Simulation summary

1. orthorhombic ScNb2B4 (Immm, no. 71): DFT-LDA average DOS within approximately ±0.2 eV of the Fermi level 0.225 states/eV per atom
2. ZrNbCSi (P-3m1), on the lattice of ZrNbCGe: DFT (r2SCAN) phonon-limited basal-plane resistivity at room temperature 32.67 micro-ohm cm, phonon-induced electrical resistivity in the c direction at room temperature 44.23 micro-ohm cm, dimensionless electron–phonon coupling λel-ph 0.490, electron mean free path (EMFP) at room temperature 5.141 nm
3. monoclinic AlGa2P2Sb (Cm, no. 8), +2% biaxial strain in the (100) plane: GW (G0W0@HSE06) calculated bandgap energy 1.74 eV
4. D019 WCo3 (P63/mmc), -1.5% biaxial strain in the (10-10) plane: DFT (r2SCAN) c-axis lattice parameter 4.047 angstrom, density 13.44 g/cm3, average nearest-neighbor distance 2.455 angstrom, shortest bond length from W to its first coordination sphere 2.489 angstrom, longest W bond length in the first coordination shell 2.539 angstrom, lattice strain perpendicular to the (10-10) planes 1.095 %; vs experimental value: unstrained WCo3 (P63/mmc): a = 5.12, c = 4.116 Å (quoted from experiment)
5. monoclinic In2CuSn (Pm, no. 6): WC average DOS within approximately ±0.2 eV of the Fermi level 0.364 states/eV per atom, average Fermi velocity 8.883 10⁵ m/s
6. tetragonal NaLiTe (P42/mmc, no. 131): hybrid DFT (HSE06) formation energy per atom -1.06 eV atom⁻¹
7. cubic MgLu3O (Pm-3m, no. 221), +1% biaxial strain in the (111) plane: DFT (PBEsol) average volume per atom 20.4 Å^3/atom
8. orthorhombic KNa2P (Pmmn, no. 59), +0.75% biaxial strain in the (001) plane: SCAN calculated bandgap energy 0.69 eV
9. orthorhombic Sb2GeO5 (Cmc21, no. 36): hybrid DFT (HSE06) calculated bandgap energy 3.61 eV
10. trigonal K3Ta2BiO9 (P-3m1, no. 164): MACE-MPA-0 (machine-learned potential) average volume per atom 13.8 Å^3/atom
11. beta-beryllia: DFT (r2SCAN) average volume per atom 7.1 Å^3/atom; vs experimental value: volume 6.97 Å³/atom (diffraction)
12. hexagonal lithium iodate (P63, no. 173), at 2.5 GPa: RS-DDH calculated direct band gap 5.860 eV